Simulation summary

SnCd5S3TeSe2 (Cm) | PET-OMat-S (machine-learned potential) (remark: without LO-TO splitting) | top zone-centre optical mode: 225 cm^-1
InGa2B3As6 (P3m1) | PBEsol | bulk modulus: 87 GPa
Ba2GaSn2 (Cmc21), on the lattice of Ba2GaBi2 | r²SCAN | density of states within about 0.2 eV of the Fermi energy: 0.737 states/eV per atom
NbB2 (P63/mmc), on the lattice of WB2 | HSE06 (remark: doubtful) | S-wave velocity of the polycrystalline material: 6.225 km/s | Debye temperature from elastic constants: 982.7 K; vs measured: unstrained NbB2 (P6/mmm): Debye temperature 846 K (polycrystal, calorimetric, low-temperature specific heat)
Fr4Mg2Se3O (Cm) | PBEsol | electron effective mass: 0.21 mₑ
Ga2CrTeO8 (Cmmm), +1.2% biaxial strain in the (001) plane | TM | magnetization M: 0.17 μB per atom
NaSrHgBi (F-43m) | LDA (remark: doubtful) | directional harmonic mean hole mass ⟨1/m_h*⟩⁻¹: 0.284 mₑ
Ti6Co5Ir (Immm) | r²SCAN | density of states within about 0.4 eV of the Fermi energy: 0.639 states/eV per atom | spin polarization ratio near the Fermi energy: 65.08 % | maximum atom-resolved spin moment: 1.467 μ_B
Pt2NiSi3 (R3m) | PBEsol | density of states within about 0.2 eV of the Fermi energy: 0.395 states/eV per atom
BaNi4O7 (P63/m) | vdW-DF | magnetization M: 0.32 μB per atom
SrLi4Ge3 (P4/mmm) | r2SCAN+D3(BJ) | density of states within about 0.2 eV of the Fermi energy: 0.430 states/eV per atom
SrNiSeO6 (P312) | evGW0@r2SCAN | calculated E_gap: 3.36 eV
CdSiAs2 (Cm) | PBEsol | average volume per atom: 24.5 Å³ per atom
Tl2In2SbTe3 (Imm2) | HSE06 | density of states within about 0.2 eV of the Fermi energy: 0.287 states/eV per atom
Ba3FeSn2O9 (P-3m1) | optPBE-vdW | magnetization M: 0.27 μB per atom
Pt2NiSi (Fmmm) | r²SCAN | a-axis length: 7.282 angstrom | unit cell dimension b: 7.535 angstrom | unit-cell edge length c: 7.765 angstrom | density ρ: 14.87 g cm⁻³ | average nearest-neighbour interatomic distance: 2.425 angstrom
W3Se4STe (Cm), at 4 GPa | HSE06+D3(BJ) | calculated E_gap: 1.18 eV
Nb6FeSn2 (P-62m) | PBEsol | formation energy from the elements: -0.13 eV atom⁻¹
α-tetrathiafulvalene (C6H4S4) | r2SCAN+D4 | average volume per atom: 13.7 Å³ per atom; vs measured: volume 14.38 Å³/atom (290 K, diffraction)
AlPd6Te (P4/mmm) | HSE06 | density of states within about 0.2 eV of the Fermi energy: 0.300 states/eV per atom | G_VRH: 48.31 GPa | Young's modulus E in the Hill approximation: 131.6 GPa | elastic stiffness constant C11: 212.9 GPa | elastic stiffness constant C12: 137.0 GPa | elastic stiffness constant C13: 132.5 GPa
La3Ag3Bi4 (I-43d) | PBEsol0 | calculated E_gap: 1.37 eV
NaMg2AlSe4 (I-42m) | SG4 | electron effective mass: 0.20 mₑ
CsKAl2Pb2 (P4mm), on the lattice of CsKIn2Pb2 | TPSS | density of states within about 0.2 eV of the Fermi energy: 0.386 states/eV per atom
Ti4InO3 (P63/mmc), on the lattice of Ti4InN3 | r²SCAN | elastic stiffness constant C33: 281.7 GPa | elastic stiffness constant C44: 124.3 GPa | Poisson's ratio (Hill): 0.310 | longitudinal sound speed in the polycrystalline material: 6.965 km/s | S-wave velocity of the polycrystalline material: 3.654 km/s | Debye temperature from elastic constants: 533.5 K
Hg4Se3S (Cm) | PET-MAD-S 1.6+D3(BJ) (machine-learned potential) | average volume per atom: 26.7 Å³ per atom
LaYCu2O4 (P-3m1) | SevenNet-l3i5 (machine-learned potential) | average volume per atom: 17.1 Å³ per atom
Ti2V6C4AsP3 (Cm) | PBEsol | density of states within about 0.4 eV of the Fermi energy: 0.404 states/eV per atom
UAu2Sn (R-3m) | BEEF-vdW (remark: doubtful: it includes the strain energy of another functional's geometry) | formation energy from the elements: -0.26 eV atom⁻¹
SrZnGe2O6 (R-3) | PBEsol | bulk modulus: 112 GPa
Cu2TeBr6 (R-3) | r2SCAN+D3(BJ) | average volume per atom: 27.9 Å³ per atom
RbKNaCuF6 (F-43m) | r²SCAN | a-axis length: 8.266 angstrom | density ρ: 3.823 g cm⁻³ | average nearest-neighbour interatomic distance: 2.139 angstrom
ordered SnTe0.25S1.75 (P3m1) | r2SCAN+D3(BJ) | calculated minimum direct band gap: 1.133 eV